formula	space group	system	measured	theory	remark	result
K2LiFeF6	P-3m1	-	-	PBE	-	magnetic moment 0.50 μB/atom
Pu2C3-type La2C3	-	-0.8% biaxial strain parallel to (001)	unstrained La2C3 (I-43d): band gap 0 eV (a metal, no gap)	r2SCAN	-	calculated band gap 0.00 eV
anti-Ruddlesden–Popper Ca4As2O	-	[001] axis strained by +2%, remaining dimensions unchanged	-	MACE-MPA-0 (machine-learned potential)	-	strain energy 2.742 meV per atom; uniaxial stress (tension positive) 1.842 GPa
barium zirconium titanium oxide (Ba2ZrTiO6)	Fm-3m, #225	-	-	PBE	without LO-TO splitting	top zone-centre optical mode 749 1/cm
HfSiO4	C2/c, #15	in the GeSiO4 lattice	-	PBEsol	-	average nearest-neighbor distance 1.674 Å; mean bond length between the Hf site and its 4 nearest neighbours 1.867 Å
Cu2Ga2S3Se	P1, #1	C2-type order, 50% pairs of dissimilar atoms	CuGaS1.5Se0.5 (alloy, I-42d): optical gap 2.14 eV (absorption)	MS2	-	calculated band gap 0.93 eV
intermetallic BaMnZn2	P4/mmm, #123	(100)-layered antiferromagnetic order	-	PBE	-	atomic volume 22.1 Å3/atom
chromium boride (CrB2)	P6_3/mmc, #194	-	CrB2 (P6/mmm): Poisson's ratio 0.206 (single crystal, 300 K, rectangular parallelepiped resonance), Debye temperature 726 K	MACE-MPA-0 (machine-learned potential)	-	C44 205.7 GPa; VRH Poisson's ratio 0.227; longitudinal wave velocity of the polycrystalline aggregate 10.82 km/s; transverse wave speed cT in a polycrystalline solid 6.433 km/s; Debye temperature from elastic constants 1068 K
magnesium tin nitride (MgSnN2)	R-3m, #166	-	-	AM05	-	density of electronic states g(E) within roughly 0.2 eV on either side of the Fermi level 0.270 states/eV per atom; average electron speed at the Fermi level 2.691 10⁵ m/s
intermetallic Ta2Be	I4/mcm, #140	-	-	PBEsol	-	atomic volume 14.5 Å3/atom
ordered Cd0.5Zn0.5O	P3m1, #156	-1.5% biaxial strain parallel to (0001)	-	PET-MAD-S 1.6 (machine-learned potential)	-	atomic volume 13.7 Å3/atom
CSi3	P21/m	-	-	PBEsol	-	mean bond length between the C site and its 4 nearest neighbours 1.948 Å
CsBa2PCl2	P-6m2, #187	-	-	SevenNet-l3i5 (machine-learned potential)	-	C44 8.18 GPa; VRH Poisson's ratio 0.308; longitudinal wave velocity of the polycrystalline aggregate 3.049 km/s; transverse wave speed cT in a polycrystalline solid 1.606 km/s; Debye temperature from elastic constants 157.7 K
SnSi3Ge4	P-43m	-	-	LDA	without LO-TO splitting	top zone-centre optical mode 393 1/cm
ordered Mg0.2Zn0.8S	R3m, #160	+1.5% biaxial strain parallel to (0001)	-	PBE+D3(BJ)	-	orientationally averaged effective hole mass (harmonic average) 0.464 m_0
intermetallic CeRhZn2In3	P-4m2, #115	-	-	PBEsol	-	ΔHf -0.34 eV atom⁻¹
Ni3Pb2S2	R-3m	-1% biaxial strain in the (0001) plane	-	r2SCAN	-	out-of-plane strain normal to (0001) 0.933 %
BiSbSeTe2	R3m, #160	-	-	PBE+D3(BJ)	-	C44 31.69 GPa
Zr3Si3N8	R-3m	-	-	PET-OMat-S (machine-learned potential)	-	atomic volume 11.2 Å3/atom
stannite Cu2HgGeS4	I-42m	-2% biaxial strain in the (001) plane	unstrained Cu2HgGeS4 (I-42m): volume 19.84 Å³/atom (diffraction)	SevenNet-0 (machine-learned potential)	-	atomic volume 20.2 Å3/atom
intermetallic Ni5Cu3Al4	P3m1, #156	-	-	SevenNet-0 (machine-learned potential)	-	atomic volume 11.9 Å3/atom
CaCu5-type LaCu5	-	-	a = 5.186, c = 4.11 Å (D2d)	r2SCAN	-	average nearest-neighbor distance 2.597 Å; unit-cell parameter a 5.144 Å; c 4.078 Å; average distance from the Cu site to its first coordination shell 2.539 Å
ZnIn2GeO6	I4/m, #87	-	-	PBEsol	-	atomic volume 11.0 Å3/atom
barium strontium zirconium oxide (BaSrZr2O6)	Amm2, #38	-	-	PBEsol	-	atomic volume 14.4 Å3/atom
WSiC2	P6_3mc, #186	-	-	PBE	-	density of electronic states g(E) within roughly 0.2 eV on either side of the Fermi level 0.365 states/eV per atom
rutile (TiO2)	-	-2.4% biaxial strain parallel to (100)	unstrained TiO2 (P42/mnm): volume 10.41 Å³/atom (diffraction)	Buckingham (force field)	-	atomic volume 9.9 Å3/atom
ordered Ge0.3Si0.7	Imm2, #44	biaxially strained by +1.6% in the (001) plane, cell otherwise fixed	-	GFN1-xTB (tight binding)	doubtful: the gap is so narrow that the bands may be inverted	average electron effective mass 0.25 m_0
hafnium selenide (HfSe2)	P2_1/c, #14	+1% biaxial strain parallel to (100)	unstrained HfSe2 (P-3m1): band gap 1.1 eV	AM05	-	calculated band gap 0.46 eV
magnesium zinc oxide (MgZn5O6)	C222, #21	-	-	r2SCAN+rVV10	-	average electron effective mass 0.22 m_0
cubic PbHfO3	-	-	-	RPBE	-	average electron effective mass 0.28 m_0
orthorhombic Cu3AsS4	-	-	band gap 1.24 eV	PBE	-	calculated band gap 0.00 eV
indium aluminum nitride (InAl2N3)	Cc, #9	-	-	SevenNet-l3i5 (machine-learned potential)	-	atomic volume 12.2 Å3/atom